First-principles data

* Sr2ScNbO6 (C2/m): GGA-PBEsol V/N 13.0 Å^3/atom
* zinc-blende GeSi, at 3 GPa: r²SCAN theoretical energy gap 0.72 eV [observed: Si0.5Ge0.5 (alloy, amorphous): optical gap 1.43 eV (film, hydrogenated a-Si,Ge:H, about 50 at.% Ge, magnetron sputtered, Tauc plot)]
* Ag2BaF8Ti (P2/m, No. 10), under biaxial strain of -0.75% in the (100) plane: HSE theoretical minimum vertical band gap 3.739 eV
* Br6SrTh (C2/m, No. 12): rVV10 direction-averaged hole mass m_h (harmonic mean) 1.701 m0, arithmetic mean of the Voigt and Reuss shear moduli 7.30 GPa, Hill-averaged Young's modulus 19.23 GPa, Poisson's ratio (Hill) 0.317
* Cs2H6Si (Fm-3m, No. 225): DFT-LDA mean electronic dielectric constant ε_∞ 3.560, isotropically averaged refractive index n(λ → ∞) 1.887, birefringence (n_e − n_o) 0.000
* F6GaRh (R-3, No. 148): PET-MAD-S 1.6+D3(BJ) (machine-learned potential) stiffness matrix element C44 67.65 GPa, Poisson's ratio (Hill) 0.210, longitudinal wave velocity of the polycrystalline aggregate 4.716 km s⁻¹, aggregate shear-wave velocity V_S 2.856 km s⁻¹, Θ_D (elastic) 417.7 K
* Au2BaLaSn2 (P-3m1, No. 164), +1% axial strain in the [0001] direction: mTASK electronic DOS in a window of about ±0.2 eV centered on the Fermi energy 0.622 states/eV per atom
* AgO4PZn (I-4, No. 82), under biaxial strain of +0.8% in the (001) plane: HSE V/N 14.5 Å^3/atom [observed: unstrained AgO4PZn (P21/c): volume 14.08 Å³/atom (296 K, diffraction)]
* wurtzite AsB (P63mc, No. 186), -1.5% axial strain in the [0001] direction: CHGNet 0.3.0 (machine-learned potential) V/N 14.0 Å^3/atom [observed: unstrained AsB (F-43m): volume 13.63 Å³/atom (diffraction)]
* MoPtRuTi (Ama2, No. 40): r²SCAN+SOC ΔE_f -0.36 eV/atom
* Y2Ga (I4/mcm): optB86b-vdW (remark: doubtful: it includes the strain energy of another functional's geometry) ΔE_f -0.42 eV/atom
* GeRu5 (P-3m1, No. 164), using the Fe5Ge cell parameters: PET-OMat-S (machine-learned potential) lowest q = 0 optical phonon frequency ν_opt (minus sign if imaginary) -143.8 1/cm
* GeSi4Sn3 (Cmm2, No. 35), under biaxial strain of +1.5% in the (001) plane: r²SCAN (remark: without LO-TO splitting) top zone-centre optical mode 410 1/cm
* InPtTi6 (Pm-3, No. 200): GGA-PBEsol resistivity ρ at 300 K 69.4 uOhm cm
* STeTi (P63mc, No. 186): r²SCAN+rVV10 stiffness matrix element C33 39.07 GPa, stiffness matrix element C44 9.98 GPa, Poisson's ratio (Hill) 0.242
* Au3Pt (P-6m2, No. 187): r²SCAN ρλ perpendicular to the c-axis 7.949 10⁻¹⁶ Ω m², bulk resistivity × MFP, c direction 12.78 10⁻¹⁶ Ω m²